DFT results

With PET-MAD-S 1.6 (machine-learned potential), we obtain for K2RbBi in Fm-3m an atomic volume of 40.5 Å^3/atom. Measurements on C (graphene, P63/mmc) find a work function of 4.6 eV (monolayer). With LDA, we obtain for a 2D slab of hexagonal graphite (carbon) (5 layers) a work function of 4.51 eV. With RPBE, we obtain for a (100)-oriented surface of Nb₂CN in C2/m (13.4 Å film) a density of states within about 0.2 eV of the Fermi energy of 0.374 states/eV per atom. Measurements on Ti2N (P42/mnm) find a = 4.946, c = 3.03 Å (β, TiO2 type). With PBEsol, we obtain for epsilon-dititanium nitride a length of lattice vector a of 4.904 Å and a lattice parameter c of 3.004 Å. With PBEsol, we obtain for Ga3PAsSb in P3m1 a lowest zone-centre optic mode frequency (negative when imaginary) of 43.42 cm⁻¹. Experiment gives PbI2 (P-3m1) a formation enthalpy of -175 kJ/mol (CdI2 type). Calculations on 2H-lead diiodide with PBE+D3(BJ) yield a heat of formation of -0.95 eV/atom. Calculations on a 2D slab of WTeS in C2/m (1 layer) with PET-MAD-S 1.6+D3(BJ) (machine-learned potential) yield a cleaving energy of 0.42 J/m^2. With r2SCAN+D3(BJ), we obtain for TaNbW2S8 in Pmm2 a calculated VBM–CBM gap of 0.00 eV. With PET-OMat-S (machine-learned potential), we obtain for Ti substituting for Ta in TaNi3 in Pmmn (1 in 8) a substitution energy E_sub of -0.28 eV. Calculations on a (100)-oriented surface of yttrium nickel borocarbide in I4/mmm (5.3 Å film) with PBEsol yield a density of states within about 0.2 eV of the Fermi energy of 0.504 states/eV per atom. With PBE, we obtain for a neutral Cu vacancy in Cu2CdSnO4 in P312 (24-atom cell, from the pure elements) (remark: doubtful: it includes the strain energy of another functional's geometry) a defect formation energy of 0.95 eV. Calculations on tellurium-site iodine (I_Te) (9-fold site) in TaW₃S₆Te₂ in P3m1 (1 in 6) with r²SCAN (remark: doubtful) yield a density of states within about 0.4 eV of the Fermi energy of 0.170 states/eV per atom. Measurements on TiSi2 (Fddd) find a work function of 4 eV (approximate mid-value of reported values). With PBE, we obtain for a (100)-oriented surface of C54 titanium disilicide (3.6 Å film) a work function of 3.88 eV. Calculations on a (100)-oriented surface of dimanganese antimonide in P4/nmm (3.9 Å film) with r²SCAN (remark: not the ground state) yield a work function of 4.23 eV. Calculations on a (110)-oriented surface of NaPtInPb in F4̄3m (7.3 Å film) with PBEsol yield a density of states within about 0.2 eV of the Fermi energy of 0.495 states/eV per atom. With PBE+D3(BJ), we obtain for a 2D slab of SnSSe in P2/m (2 layers) a me* of 0.35 mₑ.